BaGe2S5 (Fd-3m): theory against experiment

Volume
- calculated, r2SCAN+rVV10: 26.03 Å³/atom
- calculated, r2SCAN meta-GGA: 26.69 Å³/atom
- measured: 25.84 Å³/atom (diffraction)

Density
- calculated, r2SCAN meta-GGA: 3.44 g/cm³
- calculated, r2SCAN+rVV10: 3.53 g/cm³
- measured: 3.48 g/cm³ (cubic)